Calculated properties

* TaNbNi2Si2 [No. 31], under 12 GPa: HISS atomic volume 13 Å^3/atom
* CuSnSb2 [I-42d], +1.5% biaxial strain in the (001) plane: SevenNet-l3i5 (machine-learned potential) atomic volume 30 Å^3/atom
* H4FeO2Cl2 [No. 12], uniaxial [001] strain of -1.5%: DFT-PBEsol atomic volume 12 Å^3/atom [expt.: unstrained H4FeO2Cl2 (C2/m): volume 12.06 Å³/atom (diffraction)]
* Al2NbVO8 [Pmma]: DFT-PBEsol atomic volume 12 Å^3/atom
* Na2PdNiO4 [No. 10], parallel magnetic moments: DFT-PBEsol atomic volume 11 Å^3/atom
* Hf5In3 [No. 65]: DFT-r2SCAN atomic volume 22 Å^3/atom
* stibivanite-2M (Sb2VO5), ferromagnetic (001) planes stacked antiferromagnetically: DFT-PBEsol atomic volume 14 Å^3/atom [expt.: Sb2VO5 (C2/c): volume 14.76 Å³/atom (diffraction)]
* Ta2AgO6 [No. 2]: DFT-PBEsol atomic volume 13 Å^3/atom